First-principles data

Formula & Space group & Case & Theory & Remark & Result & experiment \\
\hline
zinc-blende AlAs & F-43m & (110) surface, 10.0 Å film & r2SCAN+D3(BJ) & - & surface formation energy 1.01 J/m^2 & - \\
monoclinic Mo2S2SeTe & Cm, no. 8 & 2D slab, 2 layers & PBE+D3(BJ) & doubtful & electron affinity χ 3.44 eV & - \\
hcp Ni & P63/mmc & - & PBE & - & magnetization M 0.61 μ_B/atom & Ni (Fm-3m): saturation moment per atom = 0.6 μB (bulk) \\
triclinic SiO2 & P1, no. 1 & Al_Si (site 3 of 4), 1 in 8 & PET-OMat-S+D3(BJ) (machine-learned potential) & - & substitution energy E_sub 2.38 eV & - \\
monoclinic MoCr2S6 & C2/m, no. 12 & - & r²SCAN & - & calculated VBM–CBM gap 0.00 eV & - \\
NbSi2C3 & P3m1 & neutral Si vacancy (site 2 of 2), 24-atom cell & r²SCAN & - & average outward displacement of the defect's nearest neighbors 0.197 Å; maximum host-atom displacement 0.225 Å & - \\
Cs3BrI2 & Cmmm & (100) surface, 6.3 Å film & PBE0@PBE & - & calculated VBM–CBM gap 5.04 eV & - \\
hexagonal WSeTe & P6_3mc, no. 186 & As_Te, 1 in 8 & PBE+D3(BJ) & - & lattice constant a 3.381 Å; cell parameter along the c axis 13.06 Å; mean dopant-site bond length (CN = 3) 2.556 Å; change in average atomic volume -1.703 % & - \\
MnGeO3 ilmenite & - & - & mBJ & - & highest spin magnetic moment among all atomic sites 4.595 μB & ordered moment = 4.6 μB (for Mn, 4.2 K, time-of-flight neutron powder diffraction) \\
ScAgGe & - & (10-10) film, about 8 Å thick (on the ordered crystal's own axes), with Zn for the outermost Ag & PBEsol & - & density of states within about 0.2 eV of the Fermi energy 0.772 states/eV per atom & - \\
FeSb2 & - & thin (001)-oriented layer, about 8 Å thick, with Cr for the outermost Fe & PBE & - & magnetization M 0.72 μ_B/atom & - \\
rock-salt TiN & Fm-3m & - & PBE & - & V/N 9.6 A^3/atom & volume = 9.51 Å³/atom (diffraction) \\
orthorhombic Al6ZnPd & Pmmm, no. 47 & Au_Pd, 25% Au & optB88-vdW & - & density of states within about 0.4 eV of the Fermi energy 0.337 states/eV per atom & - \\
monoclinic ordered WSe1.5Te0.5 & C2/m, no. 12 & 2D slab, 1 layer & rev-vdW-DF2 & - & calculated lowest direct band-gap energy E_dir 1.448 eV & - \\
Sc4Se3Te3 & - & sheet & HSE06 & - & electron affinity χ 4.51 eV & - \\
tetragonal AlCuPt2 & P4/mmm, no. 123 & Sn_Al, 25% Sn & MS2 & - & density of states within about 0.4 eV of the Fermi energy 0.225 states/eV per atom & - \\
rhombohedral AlSb & R-3m, no. 166 & - & LDA & doubtful: it includes the strain energy of another functional's geometry & E_form 0.18 eV/atom & AlSb (zincblende, F-43m): formation enthalpy = -50.2 kJ/mol, or -0.26 eV/atom (300 K) \\
tetragonal CuZrSiAs & P4/nmm, no. 129 & (100) slab, 7.3 Å film & RPBE & - & WF 4.40 eV & - \\
ZrTaIr2Si2 & Pmn21 & (100) surface, 5.8 Å film & r²SCAN & - & surface formation energy 2.79 J/m^2 & - \\
MnP-type NiSi & - & Cu_Ni, 1 in 16 & r²SCAN & - & density of states within about 0.4 eV of the Fermi energy 0.271 states/eV per atom & - \\
hexagonal Nb3CN2 & P-6m2, no. 187 & O_C, 1 in 4 & PBEsol & - & lattice constant a 2.953 Å; cell parameter along the c axis 8.569 Å; mean dopant-site bond length (CN = 6) 2.243 Å; change in average atomic volume -0.432 % & - \\
Na3TaS4 & P-43m & neutral Ta vacancy, 32-atom cell, from the pure elements & PBEsol & - & E_form 9.36 eV & - \\
LiMg2 & P63/mmc & - & PET-OMat-S (machine-learned potential) & - & V/N 21.6 A^3/atom & - \\
hcp Co & P63/mmc & (10-10) surface, 6.4 Å film & PBEsol & - & average nearest-neighbor distance ⟨dNN⟩ 2.400 Å; separation of the film's two opposite outermost atomic planes 4.801 Å; minimum nearest-neighbour distance 2.394 Å & - \\
B1 YN & - & Li_i⁰, 32-atom cell & PBE & - & maximum host-atom displacement 0.200 Å & - \\
monoclinic Cd6Te3S2Se & Cm, no. 8 & - & GLLB-SC & - & directionally averaged hole effective mass (harmonic mean) 0.287 m₀ & - \\
β-Lu2Si2O7 & - & (110) slab, 15.9 Å film & PBE0@PBE & - & calculated lowest direct band-gap energy E_dir 6.706 eV & bulk Lu2Si2O7 (C2/m): optical gap = 7.15 eV (10 K, exciton peak in synchrotron VUV luminescence excitation) \\
Ti2CoNiSi8 & Cmmm & Mn substituting for Ti, 1 in 4 & r²SCAN & doubtful & total spin magnetic moment of the cell 1.705 μB; highest spin magnetic moment among all atomic sites 2.728 μB & - \\
orthorhombic Zn2CaSr3N4 & Amm2, no. 38 & - & MACE-MPA-0 (machine-learned potential) & - & aggregate shear-wave velocity VS 2.778 km/s; Debye characteristic temperature from elastic data 347.4 K & - \\
galena (PbS) & Fm-3m, no. 225 & (110) slab, 8.5 Å film & PBE & - & average nearest-neighbor distance ⟨dNN⟩ 2.755 Å; separation of the film's two opposite outermost atomic planes 6.477 Å; minimum nearest-neighbour distance 2.751 Å & - \\
antifluorite Mg2Sn & Fm-3m & (111) surface, 15.7 Å film & PBE & - & average nearest-neighbor distance ⟨dNN⟩ 2.904 Å; separation of the film's two opposite outermost atomic planes 13.18 Å; minimum nearest-neighbour distance 2.842 Å & - \\
TiCo & P4/mmm & - & PBEsol & - & density of states within about 0.4 eV of the Fermi energy 1.072 states/eV per atom; spin polarization near the Fermi level 14.02 %; highest spin magnetic moment among all atomic sites 0.667 μB & - \\